Simulation summary

| Formula | Symmetry | Case | Functional | Result | experiment |
|---|---|---|---|---|---|
| half-Heusler TaFeSb | F-43m | - | HSE06 | calculated bandgap energy 1.59 eV | band gap 0.53 eV (room-temperature FTIR reflectance) |
| nickel sulfate (NiSO4) | Cmcm, no. 63 | - | r2SCAN+U | volume per atom 10.7 A^3/atom | volume 10.68 Å³/atom (diffraction) |
| orthorhombic-I hafnium oxide | - | - | HSE06+D3 | highest Γ-point phonon frequency without LO–TO splitting (HSE06) 806 cm⁻¹; HSE06 Raman efficiency of the most intense line above 50 cm⁻¹ 79.8 10⁻⁹ per cm and steradian; fraction of the total integrated Raman intensity in the strongest peak (HSE06) 22 %; HSE06 Raman efficiency summed over all non-longitudinal modes above 50 cm⁻¹ 364.8 10⁻⁹ per cm and steradian; HSE06 Raman shift of the most intense line 381 cm⁻¹ | HfO2 (monoclinic, P21/c): highest zone-centre phonon 774 cm⁻¹ (highest Raman-active mode, Raman spectroscopy) |
| BeAl2S4 | I-4 | (100) surface | r²SCAN | ionisation energy 6.55 eV | - |
| CrB-type vanadium monoboride | Cmcm, no. 63 | (131) surface plane | r²SCAN | work function 3.79 eV | - |
| pyrochlore holmium stannate | - | - | Boltzmann equation in r2SCAN | relative coherence contribution to the lattice thermal conductivity at 300 K (BTE, r2SCAN) 16.00 %; lattice thermal conductivity anisotropy ratio κ_max/κ_min at 300 K (BTE, r2SCAN) 1.00; lowest directional κL at 300 K (r2SCAN) 3.26 W/m·K; mean relative phonon linewidth at 300 K (BTE, r2SCAN) 4.00 %; average κL at 300 K (BTE, r2SCAN) 3.26 W/m·K | - |
| Ti10O13 | C2/m, no. 12 | - | r2SCAN+DMFT at 600 K with no U on the anions, paramagnetic | first plasmon energy from dynamical mean-field theory, for the best-conducting or mean polarisation 3.45 eV | - |
| mercury tungstate (HgWO4) | P2/c, no. 13 | - | r²SCAN | G-modulus 18 GPa; Young's modulus E 50 GPa | - |
| zinc cyanamide (ZnCN2) | I-42d, no. 122 | - | r2SCAN+rVV10 | maximum acousto-optic figure of merit M2 for longitudinal waves 3.43 10⁻¹⁵ s³/kg; maximum Brillouin figure of merit n⁷p²/(ρv) 174 10⁻⁹ m² s/kg; dn_avg/dP 8.89 10⁻³ per GPa; maximum stress-optic constant C 17.2 per TPa | - |
| Sc4NS3 | Cmmm, no. 65 | - | r²SCAN | ρ 3.73 g/cm³; energy above the lowest-energy combination of other phases 71 meV atom⁻¹; cohesive energy of the solid 5.79 eV/atom; DOS at EF 0.37 per eV per atom | - |
| Ag3Bi4O12 | Im-3, no. 204 | (110) surface plane | r2SCAN+rVV10 | specific surface energy 0.99 J/m2 | - |
| PrMo2Si2C | P4/mmm, no. 123 | - | PBEsol with the coupling to phonons | γ 11.35 mJ/(mol K²) | - |